Calculated properties

Q: What does mBJ give for ordered Sc0.4Ga0.4Al0.2N (space group C2/m)?
A: The electron band mass is 0.61 m_0.

Q: What does r2SCAN give for In2NAs (space group R3m) (-3% biaxial strain parallel to (0001), zero out-of-plane strain)?
A: The density of states N(E) averaged over approximately EF ± 0.2 eV is 0.157 states/eV per atom, the avg. Fermi velocity vF is 4.249 10⁵ m/s, the energy difference ΔE with respect to the unstrained lattice is 22.51 meV/atom and the ⟨σ∥⟩ (tension positive) is -6.037 GPa.

Q: What does r2SCAN give for ordered In0.5Al0.5BN2 (space group Pm) ((010) biaxial strain, ε = +1%)?
A: The mean atomic volume is 10.4 Å^3/atom.

In experiments on Ba (bcc, Im-3m), the bulk modulus is 10.3 GPa.
Q: What does PBEsol give for fcc Ba?
A: The K0 is 9 GPa.

Task: estimate the PBEsol result for delafossite ScCuO2 (space group R-3m) (pressurized to 6 GPa).
Answer: static dielectric constant 12.7

Measurements on W0.5Mo0.5Se2 (monolayer, P63/mmc) find an optical gap of 1.57 eV (monolayer, 300 K, photoluminescence).
Task: estimate the GLLB-SC result for ordered W0.5Mo0.5Se2 (space group P-6m2) ((0001) biaxial strain, ε = +2%).
Answer: computed band gap 0.98 eV

Q: What does PET-MAD-S 1.6 (machine-learned potential) give for ordered In0.5Ga0.5As (space group P3m1) (remark: without LO-TO splitting)?
A: The ω_max(Γ) is 243 cm⁻¹.

Q: What does vdW-DF-cx give for MnNbP2 (space group P-3m1)?
A: The computed band gap is 0.00 eV.

Q: What does PBEsol+D3 give for ZnGeCl6 (space group R-3) (with the lattice vectors of ZnSnCl6)?
A: The computed direct band gap is 1.182 eV.

Task: estimate the PBEsol result for PbAl2ZrO6 (space group R32).
Answer: formation enthalpy -2.64 eV per atom

Q: What does rev-vdW-DF2 give for NiN6H12O4 (space group C2/m) (+3.6% uniaxial deformation along [010], cell otherwise fixed) (remark: doubtful)?
A: The electron band mass is 5.07 m_0.

Task: estimate the r2SCAN result for NiCu2 (space group Fm-3m).
Answer: formation enthalpy 0.48 eV per atom

Q: What does PBE give for Cs5RbBr6 (space group P2/m) (-2.4% uniaxial strain along [100], other dimensions held) (remark: doubtful)?
A: The hole effective mass (harmonic mean over directions) is 1.347 m_0.

In the lab, La3NbO7 (Cmcm) shows a = 11.167, b = 7.629, c = 7.753 Å (diffraction, on the paper's own axes).
Q: What does PBE give for La3NbO7 (space group Cmcm) (under uniaxial strain of -4.5% in the [100] direction)?
A: The lattice constant a is 10.69 Å, the unit-cell edge length b is 7.778 Å, the unit cell dimension c is 7.947 Å, the density is 6.250 g/cm3, the mean nearest-neighbor separation is 2.161 Å and the shortest bond length from La to its first coordination sphere is 2.339 Å.

Q: What does PBE give for ordered CoGe1.75Si0.25 (space group C2) (under uniaxial strain of -0.75% in the [100] direction)?
A: The density of states N(E) averaged over approximately EF ± 0.4 eV is 0.425 states/eV per atom, the energy difference ΔE with respect to the unstrained lattice is 0.569 meV/atom and the uniaxial stress (tension positive) is -1.353 GPa.

Q: What does PBE+D3(BJ) give for P-AuBr (under uniaxial strain of -1.5% in the [100] direction)?
A: The computed band gap is 1.50 eV.